| formula | symmetry | system | measured | method | remark | result |
|---|---|---|---|---|---|---|
| Ge3SiO8 | P2/m | +2.4% biaxial strain in the (010) plane | - | PBE+D3(BJ) | - | calculated electronic band gap 1.9 eV |
| GaMn5CrGe | Amm2, No. 38 | [001], [010] shear strain component = +5.4% | - | MACE-MPA-0 (machine-learned potential) | doubtful: it relaxed to a cell whose proportions differ from the given one's by over 8% | elastic strain energy 11.20 meV atom⁻¹; tangential stress 5.315 GPa |
| AlGa2 | I4/mmm, No. 139 | - | - | optB88-vdW | - | electronic DOS in a window of about ±0.2 eV centered on the Fermi energy 0.378 states/eV per atom |
| zinc-blende ZnS | F-43m | - | shear modulus = 31.2 GPa (β), Young's modulus = 74.5 GPa (zinc blende), C11 = 104.6 GPa (single crystal, 300 K), C12 = 62.7 GPa (zinc blende), C44 = 46.1 GPa (at room temperature, on a single crystal) | PET-OMAD-S (machine-learned potential) | - | Hill shear modulus 33.32 GPa; aggregate Young's modulus Y (VRH) 87.18 GPa; elastic modulus C11 102.3 GPa; elastic modulus C12 62.50 GPa; elastic modulus C44 47.03 GPa |
| Ni2PtCoSi4 | Pm, No. 6 | (010) plane strained biaxially by +1% | - | PBE | - | cell volume per atom 13 Å3/atom |
| ZnMg2O3 | I4/mmm, No. 139 | +1.6% uniaxial deformation along [100] | - | PBEsol | - | cell volume per atom 10 Å3/atom |
| NbHf3O8 | Pmm2, No. 25 | -2.25% uniaxial deformation along [001] | - | PBE | - | unit-cell parameter a 3.595 Å; b-axis lattice constant 7.180 Å; lattice parameter c 5.082 Å; volumetric mass density 9.576 g cm⁻³; mean distance to the closest neighbouring atom 2.061 Å; d_min(Nb–first shell) 2.042 Å |
| Ge5Si | P-3m1 | - | - | PBEsol | - | elastic modulus C33 158.9 GPa; elastic modulus C44 47.13 GPa; Poisson's ratio (Hill) 0.210; hardness (Vickers, empirical estimate) 7.917 GPa; polycrystalline longitudinal sound velocity 5.419 km s⁻¹; isotropic aggregate VS 3.284 km s⁻¹ |